DFT results

At the SCAN level, CuPbAlAs2 [Pmmm, no. 47] shows a DOS within ~0.2 eV of EF of 0.341 states/eV per atom.
In experiments on Ni (Fm-3m), the ordered moment is 0.6 μB (for Ni, reduced to saturation at 0 K). At the PBE level, bcc Ni shows a DOS within ~0.2 eV of EF of 1.612 states/eV per atom, an average band velocity magnitude at EF of 2.779 10⁵ m/s, a spin polarization near EF of -57.41 % and a largest local spin magnetic moment μ_spin of 0.545 μ_B.
At the WC level, MnP-type PdSi [Pnma] (at 1.5 GPa) (remark: doubtful: the k-mesh, or the interpolation on it, may be too coarse) shows a DOS within ~0.2 eV of EF of 0.273 states/eV per atom.
According to PBEsol, V2W3C2N3 [Pm] (+1.5% biaxial strain in the (001) plane) has a DOS within ~0.2 eV of EF of 0.210 states/eV per atom.
According to PBE, GeCSi6 [Pm, no. 6] (-1.5% biaxial strain in the (001) plane) has a DOS within ~0.2 eV of EF of 0.114 states/eV per atom, an energy relative to the unstrained structure of 5.757 meV atom⁻¹ and an average in-plane stress (tensile positive) of -3.242 GPa.
At the PBE level, Pt3Bi2 [P-3m1, no. 164] shows a DOS within ~0.2 eV of EF of 0.553 states/eV per atom.
At the LDA level, Pb2TiNbO6 [P4/mmm] shows a DOS within ~0.2 eV of EF of 0.229 states/eV per atom.
At the PBEsol level, GeSb2Te4 [R-3m, no. 166] (-1.2% biaxial strain in the (0001) plane) (remark: doubtful) shows a DOS within ~0.2 eV of EF of 0.328 states/eV per atom.